{"formula": "Ti", "case": "(0001) film, about 12 Å thick, with Cu for the outermost Ti", "xc": "PBEsol+SOC", "remark": "doubtful", "N(E) within ~0.2 eV of EF [states/eV per atom]": 0.585}
{"formula": "ordered MgTe0.5Se0.5", "sg": "P-4m2, #115", "case": "bromine substitutional on tellurium, 1 out of 8", "xc": "GGA-PBEsol", "remark": "doubtful: the cells may be in different spin or electronic states, so their differences needn't come from the stated change", "calculated width of the largest electronic gap close to EF [eV]": 1.562}
{"formula": "IrMoO5(010)", "sg": "Amm2, #38", "case": "slab thickness = 3.9 Å", "xc": "PET-MAD-S 1.6 (machine-learned potential)", "E_surf [J/m^2]": 0.65}
{"formula": "InGaAl2O6", "sg": "R3, #146", "case": "neutral vacancy on the indium sublattice, pure-element reservoirs, 40-atom supercell", "xc": "SevenNet-l3i5 (machine-learned potential)", "ΔEf [eV]": 7.21}
{"formula": "FeNiSe2", "sg": "P-3m1", "xc": "GGA-PBE", "lowest zone-center optical phonon frequency (negative if imaginary) [1/cm]": 80.97}
{"formula": "1T-SnSSe", "case": "two-dimensional structure, 4-layer", "xc": "SevenNet-0+D3(BJ) (machine-learned potential)", "cleavage energy [J/m^2]": 0.34}
{"formula": "ordered Cd0.5Hg0.5Te(11-20)", "sg": "P3m1, #156", "case": "slab thickness = 6.9 Å", "xc": "r²SCAN", "mean nearest-neighbour distance [Å]": 2.787, "vertical distance between the film's topmost and bottommost nuclei [Å]": 5.025, "closest atom–atom distance [Å]": 2.763}
{"formula": "HfTiGe2Si2(110)", "sg": "F222, #22", "case": "slab thickness = 6.5 Å", "xc": "GGA-PBEsol", "mean nearest-neighbour distance [Å]": 2.490, "vertical distance between the film's topmost and bottommost nuclei [Å]": 6.091, "closest atom–atom distance [Å]": 2.433}
{"formula": "MoPt2-type VNi2", "xc": "GGA-PBEsol", "atomic volume [Å3/atom]": 11.0, "experiment": "volume = 11.57 Å³/atom (diffraction)"}
{"formula": "hexagonal zinc indium sulfide", "sg": "P63mc, #186", "case": "copper substitutional on zinc, 1 out of 6", "xc": "r2SCAN+D3(BJ)", "unit-cell parameter a [Å]": 3.859, "c-axis lattice parameter [Å]": 24.52, "mean distance between the dopant and its 4 nearest neighbours [Å]": 2.314, "relative change in mean atomic volume [%]": -0.455}
{"formula": "anatase hafnium oxide", "xc": "GGA-PBE", "calculated width of the largest electronic gap close to EF [eV]": 4.473, "calculated HOMO-LUMO gap [eV]": 4.473, "experiment": "HfO2 (phase not stated): band gap = 6.0 eV"}
{"formula": "ordered Ga0.5Al0.5P(11-20)", "sg": "R3m, #160", "case": "slab thickness = 11.7 Å", "xc": "GGA-PBE", "EA [eV]": 4.31}
{"formula": "2H-gallium(II) sulfide", "case": "two-dimensional structure, 1-layer slab", "xc": "revPBE+D3(BJ)", "EA [eV]": 3.62}
{"formula": "In2AlN3", "case": "slab cut parallel to the (100) plane, around 10 Å in thickness, indices relative to the ordered structure's axes", "xc": "GGA-PBEsol", "EA [eV]": 4.49}
{"formula": "orthorhombic lanthanum lutetium oxide(100)", "case": "slab thickness = 11.8 Å", "xc": "PET-MAD-S 1.6+D3(BJ) (machine-learned potential)", "E_surf [J/m^2]": 1.43}
{"formula": "TiW2NbO8", "sg": "Pmmm, #47", "xc": "GGA-PBEsol", "formation energy from the elements [eV atom⁻¹]": -2.37}